* TaTe2 (Pnma): r²SCAN+rVV10 unscreened Drude plasma energy 2.61 eV, lowest unscreened intraband plasma energy over electric-field directions 1.60 eV, position of the lowest plasmon resonance 18.62 eV, solar absorptance α$_s$ (opaque) 58 %, T$_{vis}$ of a 10 nm film 46 %, hyperbolic window width 0.00 eV; vs measured: TaTe2 (C2/m): plasma energy = 2.83 eV (in the basal plane, 300 K, ab-plane reflectance)
* monoclinic KCu$_3$Se$_2$ (No. 12): r²SCAN + spin-orbit coupling valence-band spin splitting Δ$_v$ 0.00 meV, spin-splitting parameter α of the valence band 0.00 eV Å, CB spin splitting 0.00 meV, spin-splitting strength α in the conduction band 0.00 eV Å
* tetragonal Hf$_2$TiAgC (No. 123): DFT-r2SCAN per-atom electron population of the occupied Hf(5d) states 3.0, band center ε_5d − E$_F$ of occupied Hf states -2.33 eV, per-atom electron population of the occupied Ti(3d) states 2.8, band center ε_3d − E$_F$ of occupied Ti states -1.79 eV, per-atom electron population of the occupied Ag(4d) states 9.6, band center ε_4d − E$_F$ of occupied Ag states -4.95 eV
* monoclinic C$_7$H$_8$O (No. 4): r²SCAN+rVV10 per-atom electron population of the occupied C(2p) states 2.9, carbon 2p band centre (filled states only, valence band top at zero) -4.34 eV, per-atom electron population of the occupied H(1s) states 0.7, hydrogen 1s band centre (filled states only, valence band top at zero) -5.51 eV, per-atom electron population of the occupied O(2p) states 4.8, oxygen 2p band centre (filled states only, valence band top at zero) -3.85 eV
* orthorhombic Hf$_3$Ir$_6$Si$_5$ (No. 59): DFT-r2SCAN DOS at E$_F$ with SOC 0.25 per eV per atom, SOC-corrected cohesive energy 6.66 eV per atom
* hexagonal Nb$_3$PTe$_3$ (No. 176): DFT-r2SCAN colour parameter L* 70, a* value -1, yellowness (b*) 8, CIE 1976 a,b chroma 8
* trigonal RbInAl$_2$I$_8$ (No. 147): r²SCAN+rVV10 volume per atom 44 A^3/atom
* Sr2PdSn3 (Cm): DFT-r2SCAN unscreened Drude plasma energy 2.65 eV, lowest unscreened intraband plasma energy over electric-field directions 2.15 eV, position of the lowest plasmon resonance 11.86 eV, solar absorptance α$_s$ (opaque) 46 %, T$_{vis}$ of a 10 nm film 22 %, hyperbolic window width 0.00 eV
* orthorhombic Mn$_2$Ni$_3$Pt$_3$ (No. 47): DFT-r2SCAN DOS at the Fermi level 0.52 per eV per atom
* tetragonal Sc$_9$ZrAl$_2$ (No. 123): DFT-r2SCAN electric field gradient (EFG) V$_{zz}$ at zirconium nuclei 2.35 ×10²¹ V/m², asymmetry parameter of the electric field gradient at Zr 0.00, Zr quadrupolar coupling constant C$_Q$ (absolute value) 10.0 MHz, position of the highest-frequency peak in the zirconium NQR spectrum 3.00 MHz, electric field gradient (EFG) V$_{zz}$ at aluminum nuclei 0.55 ×10²¹ V/m², asymmetry parameter of the electric field gradient at Al 0.00
* orthorhombic Zr$_5$Co$_2$Pd$_2$ (No. 64): DFT-r2SCAN magnetization M 0.0 μB/atom
* monoclinic NaH$_2$ICl$_8$ (No. 12): DFT-r2SCAN r²SCAN bandgap excluding SOC 2.61 eV
* La4Ir2Se (R-3m), 193Ir Mössbauer spectrum: r²SCAN+rVV10 Ir isomer shift δ (vs. Ir metal) 3.73 mm/s
* TiTaMo (P3m1): DFT-r2SCAN ⟨q$_{Bader}$⟩(Ti) 1.09 e, ⟨q$_{Bader}$⟩(Ta) -0.13 e, ⟨q$_{Bader}$⟩(Mo) -0.96 e
* tetragonal ScTi$_2$Mo (No. 123): DFT-r2SCAN m(Sc) 0.45 μ_B, m(Ti) 0.36 μ_B, m(Mo) -0.23 μ_B
* Ba2LaCu3O7 (Pmmm): DFT-r2SCAN normalized volume derivative of the magnetic moment, (V/M)(dM/dV) 0.99, B 123 GPa
* monoclinic tristrontium magnesium disilicate (Sr$_3$MgSi$_2$O$_8$) (No. 15): DFT-r2SCAN electric field gradient (EFG) V$_{zz}$ at magnesium nuclei 0.88 ×10²¹ V/m², asymmetry parameter of the electric field gradient at Mg 0.49, Mg quadrupolar coupling constant C$_Q$ (absolute value) 4.24 MHz, position of the highest-frequency peak in the magnesium NQR spectrum 1.22 MHz, electric field gradient (EFG) V$_{zz}$ at silicon nuclei -2.49 ×10²¹ V/m², asymmetry parameter of the electric field gradient at Si 0.49
* cubic Gd$_4$MgIr (No. 216): DFT-r2SCAN DOS at E$_F$ with SOC 0.65 per eV per atom
* tetragonal La$_2$Ni$_4$CuGa$_3$ (No. 115): DFT-r2SCAN Cu quadrupolar coupling constant C$_Q$ (absolute value) 7.75 MHz, position of the highest-frequency peak in the copper NQR spectrum 3.87 MHz
* monoclinic AgS$_2$ (No. 13): DFT-r2SCAN ε$_2$^inter(0.5 eV) 36, ε$_2$^inter(0.75 eV) 33, ε$_2$^inter(1 eV) 22, ε$_2$^inter(1.25 eV) 16, ε$_2$^inter(1.5 eV) 12, ε$_2$^inter(2 eV) 2.8
* monoclinic CaAuZn$_{11}$ (No. 12): DFT-r2SCAN ⟨q$_{Bader}$⟩(Ca) 1.37 e, ⟨q$_{Bader}$⟩(Au) -1.05 e, ⟨q$_{Bader}$⟩(Zn) -0.03 e
* monoclinic Sc$_3$BrCl$_7$ (No. 8): r²SCAN+rVV10 E$_f$ -2.4 eV per atom
* rhombohedral LaPt$_3$ (No. 166): DFT-r2SCAN E$_f$ -1.0 eV per atom
* hexagonal Nb$_4$InC$_3$ (No. 194): DFT-r2SCAN average Bader volume per Nb atom 12.7 Å³, average Bader volume per In atom 22.9 Å³, average Bader volume per C atom 11.5 Å³